First-principles data

We ran DFT (r2SCAN) on TiNbInC in #186 and found that its volume is 15.3 Å³ per atom. We ran DFT-LDA on spinel MnO₂ and found that its largest spin moment on one atom is 2.708 μB. When MnO2 (rutile, P42/mnm) is measured, the ordered moment is 2.34 μB (for Mn, neutron scattering). We ran rigid-ion Morse (force field) on Zn2SnSiO6 in R3 (+3% biaxial strain in the (0001) plane) and found that its volume is 10.6 Å³ per atom. When a free-standing 2D crystal of InTe is calculated with DFT (PBEsol), the electron affinity is 3.81 eV. When YCuCoP₂ in #119 (uniaxial strain ε = -3% along [001]) is calculated with DFT-LDA, the theoretical band gap is 0.00 eV. We ran DFT (PBE) on Hf2TiS6 in P-3m1 and found that its hole mass (harmonic mean over directions) is 0.599 m_e. We ran MACE-MPA-0 (machine-learned potential) on ordered Ge₀.₂₅Si₀.₇₅ in #160 (+2.4% (0001) biaxial strain, out-of-plane dimension fixed) and found that its energy relative to the unstrained cell is 14.29 meV/atom and its mean in-plane stress, positive in tension is 4.275 GPa. We ran DFT (r2SCAN) on Ag₂MgPb in #194 and found that its volume is 22.4 Å³ per atom. We ran DFT (PBEsol) on PtCdS₂ in #123 and found that its elastic Debye temperature is 272.8 K. We ran DFT (PBEsol) on Pb₂Cd₃S₄Se in #44 (under biaxial strain of +0.75% in the (001) plane) (remark: doubtful) and found that its mean electron mass is 1.14 electron masses. We ran DFT (PBEsol) on La₂PdNiGa₄ in #38 (uniaxial strain ε = -1% along [010]) and found that its volume is 19.8 Å³ per atom. When wurtzite ZnS in P63mc (-1.6% biaxial strain in the (0001) plane) is calculated with Stillinger-Weber (force field), the volume is 19.5 Å³ per atom. In experiments on unstrained ZnS (P63mc), the volume is 19.81 Å³/atom (diffraction). When a free-standing 2D crystal of GeSb₂Se₄ (both in-plane lattice constants changed by -2%) is calculated with DFT-LDA, the theoretical band gap is 0.21 eV. When ScB₃N₄ in #44 is calculated with r2SCAN+D3(BJ), the density is 2.622 g/cm³, the mean distance to the nearest neighbour is 1.516 Å, the lattice constant a is 2.647 Å, the lattice constant b is 12.57 Å, the lattice constant c is 5.080 Å and the mean distance from the Sc site to its 3 nearest neighbours is 1.837 Å. When ordered Hf₀.₇₅Zr₀.₂₅O₂ in #21 is calculated with PET-OMat-S (machine-learned potential), the lowest optical phonon at the zone centre (negative if imaginary) is 112.5 cm⁻¹. We ran DFT (PBE) on FeMo₂ in #164 (67% unlike-species pairs, P3̄m1 ordering) (remark: doubtful: it includes the strain energy of another functional's geometry) and found that its energy of formation is 0.16 eV per atom.